Computed values

Formula	Space group	System	Functional	Remark	Result	observed
NbS8TiV2	Pm	-	PW91	-	electronic DOS in a window of about ±0.4 eV centered on the Fermi energy 0.422 states/eV per atom; spin polarization near the Fermi level 55.65 %	-
C3Ta2V	P-3m1	on the lattice of HfTa2C3	GGA-PBEsol	-	electronic DOS in a window of about ±0.4 eV centered on the Fermi energy 0.453 states/eV per atom	-
LiV2O4	Fd-3m	-4.5% uniaxial strain along [001], other dimensions held	GGA-PBEsol	-	electronic DOS in a window of about ±0.4 eV centered on the Fermi energy 0.609 states/eV per atom; spin polarization near the Fermi level 54.23 %; max. atomic spin moment m_s 0.836 μ_B; elastic strain energy 13.20 meV atom⁻¹; uniaxial stress (+ tensile, − compressive) -9.710 GPa	-
Mo2ReS8Ti	P3m1	on the lattice of ZrMo2ReS8	PBE+D3(BJ)	doubtful	electronic DOS in a window of about ±0.4 eV centered on the Fermi energy 0.291 states/eV per atom; spin polarization near the Fermi level 11.81 %	-
Hf4Zr4C3N5	Cm	-	revPBE	-	electronic DOS in a window of about ±0.4 eV centered on the Fermi energy 0.260 states/eV per atom	-
Co2Fe2Ni7Pt	Pmm2	-	GGA-PBE	-	electronic DOS in a window of about ±0.4 eV centered on the Fermi energy 1.054 states/eV per atom; spin polarization near the Fermi level -56.75 %; max. atomic spin moment m_s 2.813 μ_B	-
Mo3PtTe8	Pmm2	-	rev-vdW-DF2	-	electronic DOS in a window of about ±0.4 eV centered on the Fermi energy 0.395 states/eV per atom	-
CuLaO4Sr	Fmm2	-	rSCAN	-	electronic DOS in a window of about ±0.4 eV centered on the Fermi energy 0.251 states/eV per atom	-
NbO8SnZr2	Amm2	-	LAK	doubtful	electronic DOS in a window of about ±0.4 eV centered on the Fermi energy 0.227 states/eV per atom	-
La4Pb3	I-43d	-	GGA-PBEsol	-	electronic DOS in a window of about ±0.4 eV centered on the Fermi energy 0.686 states/eV per atom	-
B5N8Sb3	P3m1	-	r2SCAN+D3(BJ)	-	electronic DOS in a window of about ±0.4 eV centered on the Fermi energy 0.081 states/eV per atom	-
spinel Co2O4Ti	Fd-3m	-	WC	-	electronic DOS in a window of about ±0.4 eV centered on the Fermi energy 0.678 states/eV per atom; max. atomic spin moment m_s 2.516 μ_B	Co2O4Ti (alloy, Fd-3m): ordered moment = 2.11 μB (for Co, 1.6 K, neutron powder diffraction)
BLaMg2	P6222	-	GGA-PBE	-	electronic DOS in a window of about ±0.4 eV centered on the Fermi energy 0.746 states/eV per atom	-
TiVO4	Pc	+1.5% biaxial strain in the (010) plane	PW91	-	electronic DOS in a window of about ±0.4 eV centered on the Fermi energy 0.335 states/eV per atom; max. atomic spin moment m_s 0.938 μ_B	-
Cd13Cs	Fm-3c	-	GGA-PBEsol	doubtful	electronic DOS in a window of about ±0.4 eV centered on the Fermi energy 0.279 states/eV per atom	-
C2TaTi	P-6m2	-	r²SCAN	-	electronic DOS in a window of about ±0.4 eV centered on the Fermi energy 0.411 states/eV per atom	-